We ran r2SCAN+rVV10 on Cs₂NaAcI₆ (Pmc2₁) and found that its net magnetization is 0.00 μB/atom.
When YNi2Al3 (P6/mmm) is calculated with PBE, the formation energy per atom is -0.66 eV atom⁻¹.
When (S₂N₂)(SF₂)₂ (P1̄) is calculated with r2SCAN+D4, the formation energy per atom is -0.39 eV atom⁻¹.
When RbMg₂Mn₂As₃ (P4mm) is calculated with r2SCAN+rVV10, the largest local moment is 4.05 μ_B, the magnetic polarization J is 0.00 T and the min(E_non-FM) − E_FM is -358 meV per magnetic atom.
When LaNiF₇ (P1̄) is calculated with r2SCAN, the crystal density is 5.36 g/cm^3 and the E_coh is 4.57 eV atom⁻¹.
When PbSnMo₂S₆ (Pc) is calculated with r2SCAN, the crystal density is 5.32 g/cm^3, the ΔE vs. competing phases is 24 meV/atom and the E_coh is 4.30 eV atom⁻¹.
When FeF2 (Pbca) is calculated with r2SCAN+U, the volume per atom is 11.3 Å³/atom. As measured, FeF2 (P42/mnm) has a volume of 12.17 Å³/atom (diffraction).
We ran PBE on Suzuki phase Na₆MnCl₈ and found that its crystal density is 2.18 g/cm^3, its ΔE vs. competing phases is -2 meV/atom and its E_coh is 3.16 eV atom⁻¹.
We ran PBE on Bi₂BrCl₅ (Cm) and found that its formation energy per atom is -0.96 eV atom⁻¹.
We ran r2SCAN on Li₂Ni₅CdSn₂ (R3m) and found that its crystal density is 8.06 g/cm^3, its ΔE vs. competing phases is 74 meV/atom, its E_coh is 3.53 eV atom⁻¹ and its DOS at the Fermi level is 0.58 per eV per atom.
We ran r2SCAN+rVV10 on CsBiTe₄ (P4/nbm) and found that its O₂ uptake by weight in the first reaction step is 4.7 %.
When Ca₅IrCd₄ (P1̄) is calculated with r2SCAN, the volume per atom is 27.9 Å³/atom.